{"formula": "orthorhombic ZnAuAg₂", "sg": "Pmm2, no. 25", "xc": "LDA", "remark": "doubtful", "average Fermi velocity [10⁵ m/s]": 10.28}
{"formula": "monoclinic Ge₂Bi₂Te₅", "sg": "Cm, no. 8", "xc": "HSE06@PBE", "computed Eg^dir [eV]": 0.524}
{"formula": "hexagonal CrNiAs", "sg": "P-62m, no. 189", "xc": "PBE", "cell parameter a [Å]": 6.216, "c lattice constant [Å]": 3.623, "volumetric mass density [g/cm³]": 7.627, "mean nearest-neighbor separation [Å]": 2.412, "measured": "a = 6.113, c = 3.659 Å (298 K, powder X-ray diffraction)"}
{"formula": "rhombohedral Ti₅C₂N₃", "sg": "R-3m, no. 166", "case": "biaxially strained by -2% in the (0001) plane", "xc": "PBEsol", "density of states N(E) averaged over approximately EF ± 0.2 eV [states/eV per atom]": 0.282, "E_strained − E_unstrained [meV per atom]": 15.54, "mean in-plane stress (negative in compression) [GPa]": -13.17}
{"formula": "orthorhombic RbNa₂MnO₃", "sg": "Pnma, no. 62", "xc": "PBE+U", "volume per atom [Å3/atom]": 16}
{"formula": "Sr3V2IrO9", "sg": "C2/c", "xc": "PBE+U", "cell parameter a [Å]": 5.592, "lattice constant b [Å]": 9.740, "c lattice constant [Å]": 13.91, "conventional-cell β [°]": 91.70}
{"formula": "hexagonal TaVN₂", "sg": "P-6m2, no. 187", "case": "biaxially strained by +2% in the (0001) plane", "xc": "r2SCAN", "cell parameter a [Å]": 2.915, "c lattice constant [Å]": 5.491, "volumetric mass density [g/cm³]": 10.68, "mean nearest-neighbor separation [Å]": 2.152, "shortest bond length from V to its first coordination sphere [Å]": 2.131, "longest V bond length in the first coordination shell [Å]": 2.131}
{"formula": "trigonal Cu₂InAlO₄", "sg": "P-3m1, no. 164", "case": "at a pressure of 3 GPa", "xc": "PBE", "cell parameter a [Å]": 3.079, "c lattice constant [Å]": 11.64, "volumetric mass density [g/cm³]": 5.781, "mean nearest-neighbor separation [Å]": 1.910, "shortest bond length from O to its first coordination sphere [Å]": 1.854, "longest O bond length in the first coordination shell [Å]": 1.996}
{"formula": "rhombohedral CoNiSi₄", "sg": "R-3m, no. 166", "xc": "LDA", "density of states N(E) averaged over approximately EF ± 0.2 eV [states/eV per atom]": 0.180}
{"formula": "W2F5", "sg": "P4/mmm", "xc": "PBE", "remark": "doubtful: it includes the strain energy of another functional's geometry", "heat of formation [eV/atom]": -1.3}
{"formula": "trigonal HfNb₂N₃", "sg": "P-3m1, no. 164", "xc": "PBE", "density of states N(E) averaged over approximately EF ± 0.2 eV [states/eV per atom]": 0.408}
{"formula": "rutile cobalt(II) fluoride", "xc": "PBEsol", "volume per atom [Å3/atom]": 11, "measured": "volume = 11.68 Å³/atom (diffraction)"}
{"formula": "monoclinic LaY₂LuO₆", "sg": "Pm, no. 6", "xc": "PBEsol", "cell parameter a [Å]": 5.808, "lattice constant b [Å]": 3.662, "c lattice constant [Å]": 6.465, "volumetric mass density [g/cm³]": 7.098, "mean nearest-neighbor separation [Å]": 2.247, "conventional-cell β [°]": 90.71}
{"formula": "orthorhombic VAsCl", "sg": "Amm2, no. 38", "case": "uniaxial [001] strain of -2.4%", "xc": "LDA", "magnetization M [μB/atom]": 0.0}
{"formula": "rhombohedral NbMoGa₁₀", "sg": "R-3, no. 148", "xc": "SevenNet-0 (machine-learned potential)", "lowest zone-center optical phonon frequency (negative if imaginary) [cm-1]": 40.28}
{"formula": "orthorhombic Zr₃Ti₄N₇", "sg": "Immm, no. 71", "case": "biaxially strained by -2% in the (100) plane", "xc": "PBE", "volume per atom [Å3/atom]": 10}
{"formula": "L12 PdCu3", "sg": "Pm-3m", "case": "-4.5% biaxial strain in the (001) plane", "xc": "revPBE", "density of states N(E) averaged over approximately EF ± 0.2 eV [states/eV per atom]": 0.346, "average Fermi velocity [10⁵ m/s]": 7.195}
{"formula": "cubic Sr₂RuSnO₆", "sg": "Fm-3m, no. 225", "xc": "MACE-MPA-0 (machine-learned potential)", "volume per atom [Å3/atom]": 13}
{"formula": "GeSSe", "case": "2D slab", "xc": "PW91", "remark": "doubtful: the gap is so narrow that the bands may be crossed or inverted", "computed Eg^dir [eV]": 0.714}
{"formula": "C40 molybdenum disilicide", "xc": "PET-OMat-S (machine-learned potential)", "volume per atom [Å3/atom]": 14, "measured": "MoSi2 (I4/mmm): volume = 13.42 Å³/atom (diffraction)"}
{"formula": "monoclinic BaSrSb₄O₁₂", "sg": "P2/m, no. 10", "case": "biaxially strained by -0.75% in the (001) plane", "xc": "MACE-MPA-0 (machine-learned potential)", "volume per atom [Å3/atom]": 16}
{"formula": "CaF2", "sg": "Fm-3m", "case": "+6.75% shear strain between [001] and [110]", "xc": "PBEsol", "remark": "without LO-TO splitting", "highest-frequency Γ mode without LO–TO splitting [cm-1]": 327, "measured": "unstrained CaF2 (fluorite, Fm-3m): highest zone-centre phonon = 320 cm⁻¹ (Raman spectroscopy)"}
{"formula": "rutile zinc fluoride", "sg": "P4₂/mnm, no. 136", "case": "(001) biaxial strain, ε∥ = +2.4%, ε⊥ = 0", "xc": "PET-OMAD-S (machine-learned potential)", "remark": "without LO-TO splitting", "highest-frequency Γ mode without LO–TO splitting [cm-1]": 465, "measured": "unstrained ZnF2 (rutile, P42/mnm): highest zone-centre phonon = 522 cm⁻¹ (single crystal, B2g, Raman)"}
{"formula": "WC-type molybdenum phosphide", "xc": "r2SCAN", "density of states N(E) averaged over approximately EF ± 0.2 eV [states/eV per atom]": 0.381, "average Fermi velocity [10⁵ m/s]": 6.266}
{"formula": "L12 Ni₃Ge", "sg": "Pm-3m, no. 221", "case": "at a pressure of 6 GPa", "xc": "SCAN", "remark": "doubtful", "density of states N(E) averaged over approximately EF ± 0.2 eV [states/eV per atom]": 0.481}
{"formula": "Ge3Si", "sg": "R3m", "case": "+3.6% shear strain between [0001] and [11-20]", "xc": "revTPSS", "computed Eg^dir [eV]": 0.315}
{"formula": "B2 ruthenium aluminide", "sg": "Pm-3m, no. 221", "xc": "PET-MAD-S 1.6 (machine-learned potential)", "bulk modulus B0 [GPa]": 200, "measured": "bulk modulus = 208 GPa (polycrystal, experimental column of Table 8)"}
{"formula": "BiAsSe₂Te", "case": "2D slab", "xc": "TPSS", "electron effective mass [m0]": 0.09}
{"formula": "C40 titanium disilicide", "xc": "MACE-MPA-0 (machine-learned potential)", "bulk modulus B0 [GPa]": 169, "measured": "TiSi2 (Fddd): bulk modulus = 148.9 GPa (single crystal, Hill average of Nakamura's measured elastic constants)"}
{"formula": "trigonal MoSiC₂", "sg": "P3m1, no. 156", "xc": "LDA", "remark": "doubtful: it includes the strain energy of another functional's geometry", "heat of formation [eV/atom]": 0.3}
{"formula": "Sn2GePb", "sg": "P3m1", "case": "-2% uniaxial strain along [0001]", "xc": "rev-vdW-DF2", "remark": "doubtful", "E_strained − E_unstrained [meV per atom]": 2.712}
{"formula": "monoclinic IrCoNi₂Si₄", "sg": "Pm, no. 6", "case": "(001) biaxial strain, ε∥ = +2.4%, ε⊥ = 0", "xc": "PBE", "density of states N(E) averaged over approximately EF ± 0.2 eV [states/eV per atom]": 0.379, "E_strained − E_unstrained [meV per atom]": 18.41, "mean in-plane stress (negative in compression) [GPa]": 9.034}